Ta2WMn in P4/mmm by DFT-LDA => near-Fermi-level density of states (DOS, window half-width ≈ 0.4 eV) 0.601 states/eV per atom
LiLuPdGe in F-43m, No. 216 by TASK => m_e* 0.31 mₑ
Sr2AgMg in P21/m, No. 11 by hybrid DFT (HSE06) => calculated band gap E_g 0.00 eV
ordered ZrSi0.5Ge1.5 in Amm2, No. 38 by HISS => average volume per atom 17.4 A^3/atom
ordered Ba0.5Sr0.5PbBr in R3m, No. 160, (1,1) superlattice by PBEsol+D3 (remark: doubtful: it includes the strain energy of another functional's geometry) => ΔE_f -1.53 eV per atom
CoNiCuSn in Amm2, 1 + 1 superlattice by DFT (PBEsol) => ΔE_f -0.05 eV per atom
ordered Sn0.5Si0.5O2 in Cmmm, No. 65 by DFT (PBEsol) => average volume per atom 10.0 A^3/atom
GdYIn2Al4 in P4/mmm, No. 123, (1,1) superlattice by DFT-LDA => near-Fermi-level density of states (DOS, window half-width ≈ 0.4 eV) 0.459 states/eV per atom, spin polarisation in the vicinity of the Fermi level -20.68 %, maximum site-projected spin moment 6.935 Bohr magnetons
bcc molybdenum by OFR2 => average volume per atom 15.5 A^3/atom [experiment: volume 15.57 Å³/atom (diffraction)]
InVO4 (indium orthovanadate) in I41/a, No. 88 by DFT (r2SCAN) (remark: doubtful: two programs disagree under PBEsol) => spectral reflectance at 589 nm 20.04 %, k (589 nm) 0.001, k (193 nm) 1.705
fergusonite lutetium orthoniobate in C2/c, No. 15 by hybrid DFT (HSE06) => ΔE_f -3.32 eV per atom
BaSrFe2Co2P4 in C222, 1 + 1 superlattice by SOGGA => ΔE_f -0.93 eV per atom
Mg2YAg in F-43m, No. 216 by MS2 => average volume per atom 22.0 A^3/atom
Hf2CoNi in P21/m, No. 11 by DFT (r2SCAN) => lattice parameter along the a axis 5.077 Å, unit-cell parameter b 4.074 Å, length of lattice vector c 6.368 Å, density ρ 12.60 g/cc, average distance from each atom to its closest neighbor 2.620 Å, β (conventional cell) 108.2 °
Hf2TaWSi2 in P21/m, No. 11, (4,4) superlattice by DFT (r2SCAN) => near-Fermi-level density of states (DOS, window half-width ≈ 0.4 eV) 0.271 states/eV per atom
MgLuAu2Zn2 in P-3m1 by SevenNet-l3i5 (machine-learned potential) => elastic modulus C44 11.74 GPa, maximum zone-centre vibrational frequency of the computational cell 219.0 cm-1, polycrystalline Poisson's ratio ν (Hill average) 0.401, v_L (polycrystal) 3.150 km s⁻¹, transverse wave speed c_T in a polycrystalline solid 1.278 km s⁻¹, Debye temperature from elastic constants 161.2 K
Pb2Sn4S4TeSe in Cm, 2 + 2 superlattice by DFT (r2SCAN) => density ρ 5.689 g/cc, average distance from each atom to its closest neighbor 2.733 Å, lattice parameter along the a axis 6.331 Å, unit-cell parameter b 18.18 Å, length of lattice vector c 12.42 Å, β (conventional cell) 90.10 °
ordered Al0.5In0.5Se in Pmmm, No. 47, (3,3) superlattice by DFT (r2SCAN) => near-Fermi-level density of states (DOS, window half-width ≈ 0.4 eV) 0.244 states/eV per atom
CrHfCN in I-4m2, No. 119, (1,1) superlattice by hybrid DFT (HSE06) => near-Fermi-level density of states (DOS, window half-width ≈ 0.4 eV) 0.124 states/eV per atom, spin polarisation in the vicinity of the Fermi level 14.06 %, maximum site-projected spin moment 2.524 Bohr magnetons
YScN2 in P4/mmm, 3 + 3 superlattice by DFT (r2SCAN) => average volume per atom 13.2 A^3/atom
U2AsPS2 in P4/nmm, No. 129, (2,2) superlattice by hybrid DFT (HSE06) (remark: doubtful: it includes the strain energy of another functional's geometry) => ΔE_f -1.53 eV per atom
MoP (molybdenum monophosphide) in P-6m2, No. 187 by DFT (r2SCAN) => average volume per atom 14.4 A^3/atom [experiment: volume 14.35 Å³/atom (diffraction)]
ScCoB2 in Amm2, No. 38 by DFT (PBEsol) => B_0 147 GPa
CaPbCu4O6 in Pmm2, No. 25, (1,1) superlattice by SevenNet-l3i5 (machine-learned potential) => B_0 60 GPa
IrGeP in Pmn21, No. 31 by DFT (PBEsol) => B_0 187 GPa
SrAuPb2 in Cmcm by DFT (PBEsol) => near-Fermi-level density of states (DOS, window half-width ≈ 0.4 eV) 0.423 states/eV per atom
CoCuPtAl2 in Pmm2, 1 + 1 superlattice by DFT (r2SCAN) => ΔE_f -0.34 eV per atom
Sc6Ru4FeCo in P4/mmm, No. 123, (1,1) superlattice by DFT (PBEsol) => net spin moment 0.12 Bohr magnetons per atom
Zn2VSe2S2 in C2, No. 5, (1,1) superlattice by optB88-vdW => near-Fermi-level density of states (DOS, window half-width ≈ 0.4 eV) 0.311 states/eV per atom, spin polarisation in the vicinity of the Fermi level 97.61 %, maximum site-projected spin moment 1.153 Bohr magnetons
Y2Fe2In in Cmmm, No. 65 by DFT (r2SCAN) => ΔE_f -0.02 eV per atom
tetragonal PbTiO3 in P4mm by HSE06+BSE => median energy of optical transitions 6.364 eV
CoPb2 in I4/mcm by SevenNet-0 (machine-learned potential) => G_VRH 19.32 GPa, Hill Young's modulus E_H 53.12 GPa, elastic modulus C11 96.55 GPa, elastic modulus C12 56.38 GPa, elastic modulus C13 55.96 GPa, elastic modulus C33 104.6 GPa